Cu₂HgSnSe₂Te₂ (space group P1, triclinic), P1 ordering, 50% unlike pairs | DFT-r2SCAN | ΔEf: -0.21 eV atom⁻¹
AlBN₂ (space group Pmm2, orthorhombic), external pressure of 6 GPa | revTPSS | hole eff. mass (directional harmonic avg.): 1.156 m0
SrB2S4 (space group Cccm) | DFT-HSE06 | calculated smallest direct gap: 3.524 eV | relative total energy (R-3 phase taken as zero): -25.51 meV per atom
CuF2 (space group Cmce) | rVV10 (remark: not the ground state) | maximum spin magnetic moment on a single atom: 0.732 μB; vs measured: CuF2 (P21/c): ordered moment 0.75 μB (for Cu, at 1.9 K, by neutron diffraction, on a powder)
ordered MgS₀.₅Te₀.₅ (space group Cm, monoclinic) | HSEsol | calculated band-gap energy: 2.20 eV
Zr₂CrAg (space group P4/mmm, tetragonal) | WC | electronic density of states near the Fermi level (within about 0.2 eV): 1.052 states/eV per atom | mean Fermi velocity ⟨vF⟩: 2.976 10⁵ m/s
HoPo (space group I4/mmm) | DFT-PBEsol | unit-cell edge length c: 6.342 Å | density: 9.669 g/cm3 | mean nearest-neighbour (NN) spacing: 3.171 Å | shortest Ho–X distance (X in the first shell): 3.171 Å
ZnSnP₁₄ (space group Pnma, orthorhombic), under uniaxial strain of -1.5% in the [010] direction | DFT-PBEsol (remark: without LO-TO splitting) | highest phonon wavenumber at q = 0 (without LO–TO splitting): 477 cm^-1
PdAu₅Cu₄ (space group Cmmm, orthorhombic) | vdW-DF3-opt2 | ΔEf: -0.08 eV atom⁻¹
CsPbBr3 (space group P4/mbm) | DFT-r2SCAN | calculated smallest direct gap: 2.218 eV
Mg₅PbSSe₅ (space group R3, rhombohedral) | PET-MAD-S 1.6 (machine-learned potential) | ΔEf: -1.30 eV atom⁻¹
Cd₃Zn₂STe₄ (space group R3m, rhombohedral) | PET-OMAD-S (machine-learned potential) | polycrystalline shear modulus in the Voigt-Reuss-Hill approximation: 15.45 GPa | E_VRH: 41.60 GPa | C11: 63.99 GPa | C12: 34.03 GPa | C13: 32.04 GPa | C33: 85.29 GPa
Pd₄Ag (space group R-3m, rhombohedral) | DFT-r2SCAN | V/N: 15.4 A^3/atom
TiNiGe (space group P4/nmm, tetragonal) | DFT-r2SCAN | density: 7.113 g/cm3 | mean nearest-neighbour (NN) spacing: 2.488 Å | unit-cell parameter a: 3.666 Å | unit-cell edge length c: 6.226 Å | Ti-site bond length averaged over the 13 nearest neighbours: 2.892 Å; vs measured: TiNiGe (NiTiSi type, Pnma): density 7.11 g/cm³ (293 K, X-ray density, X-ray diffraction)
Ba₂YLuAu₂Te₆ (space group C2/m, monoclinic) | PET-OMat-S (machine-learned potential) (remark: without LO-TO splitting) | highest phonon wavenumber at q = 0 (without LO–TO splitting): 152 cm^-1
Cd₂Sn₃S₃Se₂ (space group R-3m, rhombohedral) | MACE-MPA-0 (machine-learned potential) | C44: 23.76 GPa | Poisson's ratio (Hill): 0.355 | polycrystalline longitudinal sound velocity: 3.821 km/s | transverse wave speed cT in a polycrystalline solid: 1.810 km/s | θD from elastic constants: 208.8 K